First-principles data

crystal; space group; case; expt.; method; result
TiN; -; -; volume 9.51 Å³/atom (diffraction); r2SCAN meta-GGA; cell volume per atom 9 Å^3/atom
HgSnBi2; #59; -; -; r2SCAN+rVV10; "density 10.53 g/cm3; signed distance to the hull of all other phases (positive above) 95 meV per atom; energy of cohesion 2.23 eV per atom; DOS(EF) 0.43 per eV per atom"
rock-salt SnTe; #225; -; bulk modulus 45.7 GPa (cubic, single crystal, 80 K, from single-crystal elastic constants); the RPA on the bulk modulus (on r2SCAN's orbitals); bulk modulus in the random-phase approximation 48 GPa
Sr6Y2Al4O15; #13; -; -; G0W0 with spin-orbit coupling; calculated energy band gap 6.8 eV
AgZnGaTe3; Cm; -; -; the RPA on the volume (on r2SCAN's orbitals); equilibrium volume V0 within the random phase approximation (RPA) 29.72 Å^3/atom
Gd2CuO4; #139; -; -; r2SCAN+U; magnetization M 0.0 μB/atom
ScIn(BO3)2; #148; -; -; r2SCAN meta-GGA; "density 4.49 g/cm3; signed distance to the hull of all other phases (positive above) -3 meV per atom; energy of cohesion 6.37 eV per atom"
NdNiC2; #38; -; -; r2SCAN meta-GGA; "density 7.12 g/cm3; signed distance to the hull of all other phases (positive above) -66 meV per atom; DOS(EF) 0.38 per eV per atom"
Mn2AlSi; #139; -; -; r2SCAN meta-GGA; "density 5.32 g/cm3; signed distance to the hull of all other phases (positive above) 33 meV per atom; energy of cohesion 3.99 eV per atom; DOS(EF) 0.62 per eV per atom"
YIrSi (101) surface; #62; -; -; r2SCAN meta-GGA; electron work function 2.9 eV
K2SiN2 (110) surface; #72; -; -; r2SCAN meta-GGA; electron work function 1.6 eV
MnFe2O4; #74; -; MnFe2O4 (Fd-3m): formation enthalpy -1226.3 kJ/mol (298 K); r2SCAN+U; heat of formation -1.8 eV per atom
β-InSe; #194; -; -; r2SCAN+rVV10; "modulus of rigidity 15 GPa; tensile modulus 38 GPa"
LaCu; Pnma; (001) surface; -; r2SCAN meta-GGA; electron work function 2.7 eV
Mg2InSbN4 (010) surface; #31; -; -; r2SCAN meta-GGA; surface energy 1.2 J/m2
LaOsSi2; #11; -; -; r2SCAN meta-GGA; cell volume per atom 19 Å^3/atom
BaYFe2O5; #51; -; -; r2SCAN+U; "density 5.91 g/cm3; signed distance to the hull of all other phases (positive above) 19 meV per atom"
CaPO3F·2H2O; P-1; -; -; HSE06+D3; "calculated Eg^dir 7.26 eV; density 2.42 g/cm3; signed distance to the hull of all other phases (positive above) 33 meV per atom"
CaPt4Si2 (211) surface; #136; -; -; r2SCAN meta-GGA; surface energy 1.3 J/m2
Ba3SnN; #194; -; -; HSE06 hybrid DFT; calculated energy band gap 0.0 eV
L12 TaCo3; Pm-3m; -; -; OFR2; magnetization M 0.0 μB/atom
Mg3Te2S; P3m1; (11-20) surface; -; r2SCAN+rVV10; VBM depth below vacuum 5.9 eV
AcPt4Hg; F-43m; -; -; revTPSS; magnetization M 0.0 μB/atom
Y2Ir2Si (11-1) surface; #15; -; -; r2SCAN meta-GGA; electron work function 3.3 eV